First-principles data

| Formula | Space group | Case | Functional | Atomic volume [Å³/atom] | observed |
|---|---|---|---|---|---|
| tetragonal Ti2CN | No. 123 | uniaxial strain ε = -1% along [100] | PET-OMat-S (machine-learned potential) | 9.8 | - |
| tetragonal KLiTe | No. 129 | ε_biax = -2% in the (001) plane | GGA-PBE | 29.7 | unstrained KLiTe (P4/nmm): volume 30.12 Å³/atom (diffraction) |
| monoclinic NbTi3O8 | No. 10 | - | r²SCAN | 10.8 | - |
| tetragonal zirconia | No. 137 | - | RPBE | 11.8 | volume 11.16 Å³/atom (diffraction) |
| orthorhombic IrNiSi2 | No. 31 | - | GGA-PBEsol | 13.1 | - |
| rhombohedral Ga2PSb | No. 160 | - | LDA | 24.0 | - |
| Na2TaNbO6 | R-3 | - | SevenNet-l3i5 (machine-learned potential) | 12.3 | - |
| trigonal AuCoAs2 | No. 164 | ε_biax = +3% in the (10-10) plane | GGA-PBE | 17.5 | - |
| monoclinic MgCd2ZnTe4 | No. 8 | - | GGA-PBE | 34.1 | - |
| trigonal Hf5NbN6 | No. 164 | - | GGA-PBE | 11.5 | - |
| γ-lithium thiophosphate | - | - | PET-OMat-S (machine-learned potential) | 20.0 | - |
| SnZrO3 | Pm-3m | - | SCAN | 14.2 | - |
| hexagonal molybdenum phosphide | - | at p = 5 GPa | GGA-PBE | 14.2 | MoP (P-6m2) at ambient pressure: volume 14.35 Å³/atom (diffraction) |
| trigonal HfZr2S3Se3 | No. 156 | uniaxial strain ε = -4.5% along [11-20] | PET-MAD-S 1.6+D3(BJ) (machine-learned potential) | 23.2 | - |
| A15 Ta3Au | - | ε_biax = +3% in the (110) plane | EAM (force field) | 19.3 | unstrained Ta3Au (Pm-3n): volume 17.78 Å³/atom (diffraction) |
| tetragonal Mg2SnSiN4 | No. 82 | - | LDA | 11.9 | - |
| Ba2ZrPbO6 | P4/mmm | P4/mmm order with 67% unlike pairs | PET-OMAD-S (machine-learned potential) | 15.2 | - |
| BaPb2Sn3O9 | P4/mmm | +1.5% uniaxial strain along [110] | GGA-PBEsol | 13.8 | - |
| wurtzite indium arsenide | No. 186 | - | GFN1-xTB (tight binding) | 28.1 | InAs (F-43m): volume 27.79 Å³/atom (diffraction) |
| cubic erbium | No. 225 | uniaxial strain ε = -1.6% along [001] | MACE-MPA-0 (machine-learned potential) | 30.6 | unstrained Er (P63/mmc): volume 30.64 Å³/atom (diffraction) |
| tetragonal Hf4SnGeSi2O16 | No. 115 | uniaxial strain ε = -1.6% along [001] | GGA-PBEsol | 11.4 | - |
| monoclinic ScIn2BN4 | No. 6 | - | GGA-PBE | 13.0 | - |
| trigonal Al4B2N3Sb3 | No. 156 | - | rev-vdW-DF2 | 15.9 | - |
| orthorhombic SRO | No. 63 | - | LDA | 11.6 | SrRuO3 (Pnma): volume 12.08 Å³/atom (diffraction) |
| As2OSe2 | P4/nmm | - | MACE-MPA-0+D3(BJ) (machine-learned potential) | 18.6 | - |
| MoVS2Se2 | P3m1 | +3% biaxial strain in the (0001) plane | PBE+D3(BJ) | 18.9 | - |
| rhombohedral AlBN2 | No. 160 | - | GGA-PBEsol | 8.2 | - |
| orthorhombic Ge2N2O | No. 36 | ε_biax = -1.6% in the (001) plane | GGA-PBEsol | 13.4 | unstrained Ge2N2O (Cmc21): volume 13.68 Å³/atom (diffraction) |
| orthorhombic GeZrO4 | No. 65 | uniaxial strain ε = +2% along [010] | GGA-PBEsol | 11.3 | unstrained GeZrO4 (I41/a): volume 10.41 Å³/atom (diffraction) |
| Sr2FeO3F | P4/nmm | - | MACE-MPA-0 (machine-learned potential) | 14.6 | volume 14.05 Å³/atom (293 K, diffraction) |
| orthorhombic lanthanum gallate | No. 74 | ε_biax = -0.75% in the (010) plane | r2SCAN+D4 | 11.6 | unstrained LaGaO3 (Pnma): volume 11.78 Å³/atom (diffraction) |
| orthorhombic BaSrRu2O6 | No. 44 | ε_biax = +1% in the (001) plane | LDA | 12.0 | - |